First-principles data

monoclinic BClBrI [P21/m, monoclinic], +1% (010) biaxial strain; evGW0@r2SCAN; calculated band gap: 6.73 eV
rhombohedral MgZn6Te7 [R3m, rhombohedral], +2.25% (11-20) biaxial strain; hybrid DFT (HSE06); calculated band gap: 1.99 eV
Au2ZnSnS4 [I-42m], on the lattice of Ag2ZnSnS4; hybrid DFT (HSE06); calculated band gap: 0.34 eV
tetragonal GdZrSb [I4/mmm, tetragonal]; LDA (VWN); calculated band gap: 0.00 eV
monoclinic C28H10F8Te4 [P21/c, monoclinic]; optB88-vdW; calculated band gap: 1.36 eV
InAl4As4Sb [I-4m2]; DSH; calculated band gap: 1.73 eV
Ni6InO8 [Fm-3m]; DFT (r2SCAN); calculated band gap: 0.00 eV
tetragonal Pt6PbAl [P4/mmm, tetragonal]; hybrid DFT (HSE06); calculated band gap: 0.00 eV
tetragonal LiPt4PdSb [P4/mmm, tetragonal]; hybrid DFT (HSE06); calculated band gap: 0.00 eV
distorted 1T-NbTe2, uniaxially strained by +2.25% along [010]; TASK; calculated band gap: 0.00 eV [experimental value: unstrained NbTe2 (C2/m): band gap = 0 eV (a metal, no gap)]
cubic Cu6SnO8 [Fm-3m, cubic], under an applied pressure of 3 GPa; MGGAC; calculated band gap: 0.00 eV
tetragonal Ta3Pb [I-42m, tetragonal]; vdW-DF2; calculated band gap: 0.00 eV [experimental value: Ta3Pb (Pm-3n): band gap = 0 eV (a metal, no gap)]
In3Al2BP6 [P3m1]; DFT (LDA) (remark: doubtful: the gap is so narrow that the bands may be crossed or inverted); calculated band gap: 0.02 eV
tetragonal PbCd2SeTe2 [I4/mmm, tetragonal], in the PbGe2SeTe2 lattice; HLE17; calculated band gap: 0.00 eV
monoclinic Pb3GeO8 [P2, monoclinic], -4.5% equibiaxial strain in (001), other strain components zero; hybrid DFT (HSE06); calculated band gap: 1.26 eV
Ga2Al4P5As [P3m1], -4.5% biaxial strain in the (0001) plane, other dimensions held; hybrid DFT (HSE06); calculated band gap: 1.50 eV